Simulation summary

* titanium platinum silicide (TiPtSi) (F$\bar{4}$3m): AM05 computed E$_{g}$ 0.88 eV
* magnesium zinc selenide (MgZn$_{2}$Se$_{3}$) (I$\bar{4}$m2), under biaxial strain of -3% in the (001) plane: WC computed E$_{g}$ 1.52 eV
* H$_{2}$HfSe (R3m), -2.25% equibiaxial strain in (0001), other strain components zero: r²SCAN computed E$_{g}$ 0.67 eV
* LaYSn2 (P4/mmm), on the lattice of LaYAl2: GGA-PBEsol computed E$_{g}$ 0.00 eV
* SrRhGe3 (I4mm): vdW-DF2 computed E$_{g}$ 0.00 eV
* CPSc$_{2}$ (R$\bar{3}$m), same cell size and shape as Sc$_{2}$PO: SCAN computed E$_{g}$ 0.00 eV
* zinc-blende MgSe (F-43m), +0.75% biaxial strain in the (111) plane: GGA-PBEsol computed E$_{g}$ 2.43 eV; vs measured: unstrained MgSe (zinc blende, F-43m): band gap = 4.05 eV (300 K)
* graphite (C) (P63/mmc), +2.4% shear strain between [11-20] and [0001]: HSE computed E$_{g}$ 0.00 eV; vs measured: unstrained C (graphite, P63/mmc): band gap = 0.0 eV (0 K)
* germanium phosphide (R$\bar{3}$m): HSE06+D3(BJ) (remark: doubtful) computed E$_{g}$ 0.21 eV; vs measured: GeP (C2/m): band gap = 0.9 eV
* O$_{5}$SeTi$_{6}$ (P$\bar{6}$2m): vdW-DF-cx computed E$_{g}$ 0.00 eV
* As$_{4}$Cd$_{3}$P$_{4}$Zn (P1): HSE computed E$_{g}$ 1.17 eV
* lutetium indium selenide (LuInSe$_{2}$) (R3m), under biaxial strain of +0.5% in the (0001) plane: HISS computed E$_{g}$ 1.25 eV
* Al$_{3}$AsNP (Imm2), +1% strain along the [010] axis, no transverse cell relaxation: r2SCAN0 computed E$_{g}$ 2.12 eV
* Ba$_{3}$SSe$_{2}$ (Immm): HSE computed E$_{g}$ 2.86 eV
* GeSe$_{4}$Sn (C2), -3% axial strain in the [100] direction: r2SCANh computed E$_{g}$ 2.41 eV
* C$_{6}$HfSi$_{2}$Ti$_{3}$ (P3m1), under biaxial strain of +1.5% in the (0001) plane: r²SCAN computed E$_{g}$ 1.17 eV
* VFe2Ni (R-3m), on the lattice of MnFe2Ni: PBEsol+DMFT computed E$_{g}$ 0.00 eV
* Li3Cl2At (Imm2), +2.4% biaxial strain in the (001) plane, other dimensions held: HSE computed E$_{g}$ 4.17 eV
* indium(I) selenide (P$\bar{3}$m1): TM computed E$_{g}$ 0.00 eV
* LaNa$_{2}$S$_{3}$ScSe (Pm): r2SCAN+SOC computed E$_{g}$ 2.20 eV
* La2GaAl2Ge (P-6m2), +0.5% biaxial strain in the (0001) plane: HSE computed E$_{g}$ 0.00 eV
* Ba$_{5}$SSe$_{4}$ (Immm), +1.6% axial strain in the [010] direction: DD-RSH-CAM computed E$_{g}$ 3.47 eV
* Br$_{2}$LiO$_{4}$Sb$_{3}$ (Amm2), same cell size and shape as LiSb$_{3}$O$_{4}$Cl$_{2}$: r²SCAN computed E$_{g}$ 1.95 eV
* silver hexafluorotantalate (R$\bar{3}$m): evGW@r2SCAN computed E$_{g}$ 8.48 eV